Simulation summary

WAg2O4 (space group Pnn2); r2SCAN+D3 (remark: without LO-TO splitting); highest phonon wavenumber at q = 0 (without LO–TO splitting) 892 cm-1 [expt.: WAg2O4 (Fd-3m): highest zone-centre phonon = 912 cm⁻¹ (powder, micro-Raman)]
CuAs2O4 (space group P4_2/mbc); PBEsol, harmonic, on the crystal relaxed again in that (remark: without LO-TO splitting); highest phonon wavenumber at q = 0 (without LO–TO splitting) 750 cm-1 [expt.: highest zone-centre phonon = 810 cm⁻¹ (micro-Raman)]
fluorite CdF2 (space group Fm-3m); DFT-HSE06 (remark: without LO-TO splitting); highest phonon wavenumber at q = 0 (without LO–TO splitting) 300 cm-1 [expt.: highest zone-centre phonon = 315 cm⁻¹ (300 K, Raman scattering)]
AlNb2C MAX phase; PBEsol, harmonic, on the crystal relaxed again in that (remark: without LO-TO splitting); highest phonon wavenumber at q = 0 (without LO–TO splitting) 655 cm-1
β-MnS; DFT-PBE (remark: without LO-TO splitting); highest phonon wavenumber at q = 0 (without LO–TO splitting) 284 cm-1 [expt.: MnS (rock salt, Fm-3m): highest zone-centre phonon = 185 cm⁻¹ (infrared reflectance)]
CsCl-type CsI (space group Pm-3m); SCAN (remark: without LO-TO splitting); highest phonon wavenumber at q = 0 (without LO–TO splitting) 59 cm-1 [expt.: highest zone-centre phonon = 63.7 cm⁻¹ (give or take 1.7)]
scheelite-type MoBaO4; PBE0 (remark: without LO-TO splitting); highest phonon wavenumber at q = 0 (without LO–TO splitting) 938 cm-1 [expt.: highest zone-centre phonon = 892 cm⁻¹ (spontaneous Raman)]
rock-salt LaS; vdW-DF-cx (remark: without LO-TO splitting); highest phonon wavenumber at q = 0 (without LO–TO splitting) 270 cm-1
sulvanite Cu3VS4 (space group P-43m); MS2 (remark: without LO-TO splitting); highest phonon wavenumber at q = 0 (without LO–TO splitting) 451 cm-1
skutterudite CoAs3; LAK (remark: without LO-TO splitting); highest phonon wavenumber at q = 0 (without LO–TO splitting) 303 cm-1
Nb2Bi2SrO9 (space group Cmc2_1); r2SCAN, harmonic (remark: without LO-TO splitting); highest phonon wavenumber at q = 0 (without LO–TO splitting) 885 cm-1
EuF2 (space group Fm-3m); vdW-DF2 (remark: without LO-TO splitting); highest phonon wavenumber at q = 0 (without LO–TO splitting) 268 cm-1
sphalerite-type CdTe; DFT (LDA) (remark: without LO-TO splitting); highest phonon wavenumber at q = 0 (without LO–TO splitting) 148 cm-1 [expt.: highest zone-centre phonon = 141 cm⁻¹ (Raman scattering)]
orthorhombic FeYO3 (space group Pnma); r2SCAN+D4 (remark: without LO-TO splitting); highest phonon wavenumber at q = 0 (without LO–TO splitting) 630 cm-1
ceria (CeO2) (space group Fm-3m); PBEsol, harmonic, on the crystal relaxed again in that (remark: without LO-TO splitting); highest phonon wavenumber at q = 0 (without LO–TO splitting) 434 cm-1 [expt.: highest zone-centre phonon = 462 cm⁻¹ (cubic fluorite, powder, Raman spectroscopy)]
Al2Mg3Si3O12 (space group Ia-3d); rVV10 (remark: without LO-TO splitting); highest phonon wavenumber at q = 0 (without LO–TO splitting) 1009 cm-1
Cs2SO4 (space group Pnma); BLYP (remark: without LO-TO splitting); highest phonon wavenumber at q = 0 (without LO–TO splitting) 1051 cm-1
Ta3N5 (space group Cmcm); B3LYP (remark: without LO-TO splitting); highest phonon wavenumber at q = 0 (without LO–TO splitting) 890 cm-1 [expt.: Ta3N5 (orthorhombic Ta3N5, Cmcm): highest zone-centre phonon = 910 cm⁻¹ (film, 300 K, Raman spectroscopy)]
Pd2EuSi2 (space group I4/mmm); r2SCANh (remark: without LO-TO splitting); highest phonon wavenumber at q = 0 (without LO–TO splitting) 360 cm-1 [expt.: highest zone-centre phonon = 339 cm⁻¹ (tetragonal ThCr2Si2-type, single crystal, 300 K, Raman scattering)]
rhombohedral Sb2Te3 (space group R-3m); DFT-PBE (remark: without LO-TO splitting); highest phonon wavenumber at q = 0 (without LO–TO splitting) 164 cm-1 [expt.: highest zone-centre phonon = 165 cm⁻¹ (rhombohedral, Raman spectroscopy)]
HgTe (space group F-43m); AM05 (remark: without LO-TO splitting); highest phonon wavenumber at q = 0 (without LO–TO splitting) 104 cm-1 [expt.: HgTe (zinc blende, F-43m): highest zone-centre phonon = 116 cm⁻¹ (film, 1.5 K, resonant Raman scattering)]
rock-salt RbI; revPBE (remark: without LO-TO splitting); highest phonon wavenumber at q = 0 (without LO–TO splitting) 53 cm-1 [expt.: RbI (Fm-3m): highest zone-centre phonon = 76 cm⁻¹ (film, far-infrared transmission)]
TlCl (space group Pm-3m); r2SCAN+D3 (remark: D3 may have made this false; without LO-TO splitting); highest phonon wavenumber at q = 0 (without LO–TO splitting) 55 cm-1 [expt.: zone-centre TO phonon = 63 cm⁻¹ (infrared reflectivity oscillator fit)]
wurtzite AlN (space group P63mc); revPBE+D3 (remark: without LO-TO splitting); highest phonon wavenumber at q = 0 (without LO–TO splitting) 731 cm-1 [expt.: AlN (F-43m): highest zone-centre phonon = 646 cm⁻¹ (film, infrared spectroscopic ellipsometry)]